Simulation summary

compound, space group, case, method, remark, net magnetic moment μ [μ_B/atom], experiment
Mn₃Rh₆Pt₃B₅, "P6̄2m, hexagonal", -, PBE, -, 0.79, -
Fe₉PtPd₂, "Cmmm, orthorhombic", -, PBEsol, -, 2.06, -
Fe₃Mn₆GeSi₂, "P3̄m1, trigonal", -, LAK, -, 1.99, -
CoZnS₂, "Cm, monoclinic", -, LDA, -, 0.00, -
TiCo2Ni, P4/mmm, -0.8% biaxial strain in the (100) plane, r2SCAN, doubtful, 0.45, -
Sc₂MnSe₄, "Fd3̄m, cubic", uniaxial strain ∥ [001]: -4.5%, PBEsol, -, 0.71, "unstrained Sc2MnSe4 (Fd-3m): saturation moment per atom = 0.6786 μB (single crystal, in a saturating field, 0.5 K, pulsed-field magnetization to 23 T)"
Co₂AlO₄, "Imma, orthorhombic", -, LAK, not the ground state, 0.99, -
Cs₃CoBr₅, "I4/mcm, tetragonal", +2% biaxial strain parallel to (001), HSE06, -, 0.33, -